| formula | symmetry | expt. | theory | result |
|---|---|---|---|---|
| Mn₃Ge₂As | Cmcm, No. 63 | - | DFT (r2SCAN) | mass per unit volume 6.45 g/cm³; E_coh 3.63 eV/atom; density of states at the Fermi energy 0.321 per eV per atom |
| Sr₂CrVO₆ | Fm3̄m, No. 225 | - | r2SCAN+U | heat of formation -2.9 eV/atom |
| KErO₂ | R3̄m, No. 166 | - | DFT (r2SCAN) | heat of formation -3.1 eV/atom |
| Ba₂Cr₃As₂O₂ | I4/mmm, No. 139 | ordered moment 2.298 μB (for Cr, neutron powder diffraction) | DFT (r2SCAN) | maximum local magnetic moment 3.13 Bohr magnetons; saturation magnetisation μ_0M_s 0.00 T; modulus of the electron spin polarization P(EF) 0.0 % |